Calculations on TbHoZn2As2O2 (space group P4mm, #99) with r²SCAN yield a cell volume per atom of 17 Å³/atom.
Calculations on Zr2IrAl (space group P21/m, #11) with r²SCAN yield a 4d-projected local density of states at the Fermi level per eV per zirconium atom of 0.92, a 5d-projected local density of states at the Fermi level per eV per iridium atom of 0.37 and a 3p-projected local density of states at the Fermi level per eV per aluminum atom of 0.43.
Calculations on FeNi (space group Pmma, #51) with r²SCAN yield a cell volume per atom of 11 Å³/atom. In experiments on FeNi (P4/mmm), the volume is 11.49 Å³/atom (diffraction).
Calculations on Mg30CrVO32 (space group P4/mmm) with r2SCAN+U yield a m* of holes parallel to the (001) plane of 26 m0.
With r2SCAN+rVV10, we obtain for CdAs2 (space group P41212) an average Bader volume per Cd atom of 24.7 Å^3 and an average Bader volume per As atom of 28.2 Å^3.
With HSE, we obtain for Y(SH)3 (space group P63/m, #176) a theoretical lowest direct bandgap of 3.22 eV and a theoretical SOC-corrected band gap of 3.22 eV.
With r²SCAN, we obtain for orthorhombic AgTaO3 a crystallographic density D_x of 9.23 g/cm³. When AgTaO3 (perovskite type) is measured, the density is 9.244 g/cm³ (X-ray cell volume).
With r²SCAN, we obtain for Sc2MgPd9 (space group P4/mmm, #123) an average Bader volume per Sc atom of 9.8 Å^3, an average Bader volume per Mg atom of 5.5 Å^3 and an average Bader volume per Pd atom of 17.9 Å^3.
With r2SCAN+rVV10, we obtain for C10H18Al2N2O12 (space group C2, #5) an effective electron mass at 14° to the a* axis of 4.4 m0, an electron effective mass m_e* along the b direction of 4.8 m0 and an effective electron mass at 14° to the c direction of 6.4 m0.
Calculations on Sc2FeRu4RhB2 (space group P4/mbm, #127) with r²SCAN yield a Drude plasma frequency of 2.98 eV, a Fermi-surface rms average of v_F of 2.57 ×10⁵ m/s, a bulk resistivity × electron mean free path of 15.5 ×10⁻¹⁶ Ω m², a lowest plasma frequency ω_p of 1.82 eV, a maximum Drude plasma frequency of 4.47 eV and a figure of merit ρλ along the optimal transport axis of 7.43 ×10⁻¹⁶ Ω m².
With r²SCAN, we obtain for Zr3PtAu2Al3 (space group P-62m, #189) a R(450 nm) of 54 %, a R(550 nm) of 51 %, a R(633 nm) of 52 % and a R(650 nm) of 52 %.
With r²SCAN, we obtain for Zr5Co2Ge (space group I4/mcm, #140) an average net Bader charge per Zr atom of 1.12 e, an average net Bader charge per Co atom of -1.76 e and an average net Bader charge per Ge atom of -2.07 e.
With r²SCAN, we obtain for Nd3Tb(PO4)4 (space group Cm, #8) a convex hull distance ΔE_hull of 19 meV per atom and a crystallographic density D_x of 5.23 g/cm³.
Calculations on MnZr2TaO8 (space group C2/m, #12) with r2SCAN+U yield a magnitude of m_s(Mn) with SOC of 3.41 Bohr magnetons and a net spin magnetisation including spin-orbit coupling of 4.00 μB per formula unit.
Calculations on monoclinic LaVO4 with r²SCAN yield a La-site V_zz of 12.7 ×10²¹ V/m², a (V_xx − V_yy)/V_zz at the La site of 0.42, an unsigned quadrupole coupling constant (QCC) of La of 63.0 MHz, a maximum lanthanum nuclear quadrupole resonance (NQR) frequency of 13.3 MHz, a V-site V_zz of -4.30 ×10²¹ V/m² and a (V_xx − V_yy)/V_zz at the V site of 0.65.
Calculations on ordered Ni3As0.5P0.5 (space group Amm2, #38) with r²SCAN yield a 3d orbital population per Ni atom (occupied states) of 8.9, an occupied Ni 3d band center relative to the Fermi level of -2.11 eV, a 4s orbital population per As atom (occupied states) of 1.6, an occupied As 4s band center relative to the Fermi level of -12.91 eV, a 4p orbital population per As atom (occupied states) of 3.8 and an occupied As 4p band center relative to the Fermi level of -5.70 eV.
With r²SCAN, we obtain for WMnRu2 (space group Fm-3m) a volume-specific absorption cross-section σ_abs/V of a small sphere in H₂O (400–700 nm) of 5.7 μm²/μm³ and a volume-specific absorption cross-section σ_abs/V of a small sphere in H₂O (700–1350 nm) of 2.6 μm²/μm³.
With r²SCAN, we obtain for Sc6NiBi2 (space group P-62m, #189) an average Bader volume per Sc atom of 14.6 Å^3, an average Bader volume per Ni atom of 35.3 Å^3 and an average Bader volume per Bi atom of 41.6 Å^3.
With r²SCAN, we obtain for Mg5Pd2In5 (space group C2/m, #12) a theoretical E_gap of 0.0 eV.
With r2SCAN+rVV10, we obtain for Cs2VSe3 (space group Cmcm, #63) a convex hull distance ΔE_hull of 22 meV per atom, an atomization energy per atom of 3.71 eV/atom and a crystallographic density D_x of 4.57 g/cm³.
Calculations on ordered Cs1.5Li0.5ThSe3 (space group C2/m, #12) with r2SCAN+rVV10 yield a Li-site V_zz of 0.028 ×10²¹ V/m², a (V_xx − V_yy)/V_zz at the Li site of 0.66, an unsigned quadrupole coupling constant (QCC) of Li of 0.027 MHz, a maximum lithium nuclear quadrupole resonance (NQR) frequency of 0.014 MHz, a Th-site V_zz of 9.45 ×10²¹ V/m² and a (V_xx − V_yy)/V_zz at the Th site of 0.12.
Calculations on V2PdPt (space group P4/mmm, #123) with r²SCAN (remark: With all its spins parallel, the crystal lies 54 meV per spin above this order in r2SCAN, which is far less than in the model. So its spins don't follow the model, and none of these values can be relied on) yield a mean V spin magnetic moment including the spin polarization it induces of 1.33 Bohr magnetons.
With r2SCAN shifted to the HSE06 gap, we obtain for CaRu2O6 (space group P-31m, #162) a n_∞ of 2.59, a high-frequency dielectric constant ε_∞ of 6.69, a n(589 nm) of 3.01, a zero-frequency electronic birefringence Δn(0) of 0.427, a Δn at 589 nm of 0.611 and a photon energy at which the direct absorption coefficient reaches 1 μm⁻¹ of 2.52 eV.
With r²SCAN, we obtain for Ba2ZnB2S6 (space group C2/m, #12) a S 3p-band center vs. VBM (occupied states) of -2.41 eV.